We ran HSE06 hybrid DFT on Zn2HgBeMg2Te6 (C2) and found that its calculated E_gap is 2.10 eV.

When InAuTe4 (C2/m) is calculated with DFT (PBEsol), the density of states within about 0.2 eV of the Fermi energy is 0.526 states/eV per atom.

We ran MEAM (force field) on Pd4Mo (I4/m) (biaxial ε∥ = +1%, (001) plane) and found that its E(ε) − E(0) is 1.487 meV/atom and its mean in-plane stress (negative in compression) is 1.542 GPa.

When CuCsTe (P-6m2) is calculated with DFT (PBEsol) (remark: doubtful), the total (electronic + ionic) dielectric constant is 10.7.

When GaHf2 (I4/mmm) (at the lattice parameters of Ti2Ga) is calculated with DFT-LDA, the density of states within about 0.2 eV of the Fermi energy is 0.724 states/eV per atom and the ⟨vF⟩ is 4.201 10⁵ m/s.

We ran PET-MAD-S 1.6 (machine-learned potential) on InLaSe2 (P2_1) (remark: without LO-TO splitting) and found that its highest Γ-point phonon frequency is 195 cm⁻¹.

We ran DFT (PBEsol) on Hg4CdSe3Te2 (Imm2) (biaxial ε∥ = +1.6%, (001) plane) and found that its min. optical phonon freq. at Γ (imag. as negative) is 17.84 cm⁻¹.

Experimentally, unstrained Ir3Ti (Pm-3m) has a volume of 14.36 Å³/atom (diffraction). We ran DFT-LDA on L12 Ir3Ti (biaxial ε∥ = +2%, (001) plane) and found that its V/N is 14.1 Å³ per atom.

When SnSbSe (Pmn21) is calculated with BEEF-vdW, the heat of formation is -0.09 eV atom⁻¹.

We ran Stillinger-Weber (force field) on Zn4Cd3Se7 (R3m) and found that its second-order elastic constant C44 is 24.26 GPa, its ν_VRH is 0.289, its polycrystalline P-wave velocity is 4.279 km s⁻¹, its vt (polycrystal) is 2.329 km s⁻¹ and its θD from elastic constants is 265.4 K.

When PtRbO6Cl (P312) (+0.5% [0001] uniaxial strain) is calculated with r²SCAN+rVV10, the V/N is 14.4 Å³ per atom.

When FeMnB2 (Amm2) (biaxial ε∥ = +4.5%, (001) plane) is calculated with AM05, the density of states within about 0.2 eV of the Fermi energy is 0.572 states/eV per atom, the ⟨vF⟩ is 2.747 10⁵ m/s, the spin polarization around the Fermi energy is -46.07 %, the maximum site-projected spin moment is 1.719 μ_B, the E(ε) − E(0) is 52.09 meV/atom and the mean in-plane stress (negative in compression) is 22.28 GPa.